Simulation summary

magnesium zirconium chloride (MgZrCl₆) (P3̄1c) by r2SCAN → net magnetic moment μ 0.00 Bohr magnetons per atom
ZrCuSiAs-type ZnLaAsO (P4/nmm) by r2SCAN → ΔHf -2.09 eV/atom
2H-NbS₂ (P6₃/mmc) by r2SCAN → mass density 4.24 g/cc, energy relative to competing phases -6 meV/atom, E_coh 5.33 eV/atom; vs experiment: density = 4.41 g/cm³ (hexagonal); NbS2 (phase not stated): cohesive energy = 5.68 eV per atom
intermetallic ZrCu₂Zn₃(112̄1) surface (P6/mmm) by r2SCAN → vacuum work function 4.42 eV
ordered In₀.₅Ga₀.₅AlTe₃ (P1) by a search for surface states (r2SCAN) (remark: may differ on a face or cut of like energy) → calculated portion of the bandgap spanned by surface states 0.00 eV, calculated intrusion of filled surface bands into the bulk gap 0.00 eV, calculated in-gap extent of unoccupied surface states below the bulk CBM 0.00 eV
Na₂Si₂O₅ (Pbcn) by r2SCAN → mass density 2.51 g/cc, energy relative to competing phases -7 meV/atom, E_coh 5.58 eV/atom; vs experiment: density = 2.48 g/cm³ (α, high-temperature orthorhombic)
Fe₂C₇O₇S₂ (Pnma) by r2SCAN+rVV10 → cell volume per atom 15.4 Å^3/atom; vs experiment: volume = 17.13 Å³/atom (diffraction)
Ca₁₀As₂S₇ (P2₁/c) by r2SCANh → net magnetic moment μ 0.00 Bohr magnetons per atom
lanthanum silver oxide (LaAgO₂) (R3̄m), (011̄2) surface by r2SCAN (remark: on (01−12), next to Ag and O) → dissociative adsorption barrier of gas-phase H₂ (r2SCAN) 0.97 eV, kinetic barrier to dissociation of surface-bound H₂ with the r2SCAN meta-GGA 1.05 eV, TS energy for H₂ bond scission calculated with the r2SCAN meta-GGA 0.97 eV, final-state energy for H₂ dissociation onto adjacent sites (r2SCAN) -0.08 eV
CrW5O18 (P21) by HSE06 → calculated band gap 1.16 eV
WAl12 (P3) by r2SCAN → net magnetic moment μ 0.00 Bohr magnetons per atom
barium osmium tungsten oxide (Ba₁₆OsW₇O₄₀) (Cm) by r2SCAN (remark: the magnetic order is undecided) → net magnetic moment μ 0.03 Bohr magnetons per atom
zinc beryllium selenide (ZnBeSe₂) (Pna2₁) by HSE06 → calculated Eg^dir 3.61 eV, mass density 4.86 g/cc, energy relative to competing phases 16 meV/atom
tantalum gold carbide (Ta₄AuC₃) (P6₃/mmc) by r2SCAN → cell volume per atom 12.9 Å^3/atom
WTa₃NS (P4mm) by r2SCAN+rVV10 → net magnetic moment μ 0.00 Bohr magnetons per atom
fcc Pd by r2SCAN → ΔHf 0.00 eV/atom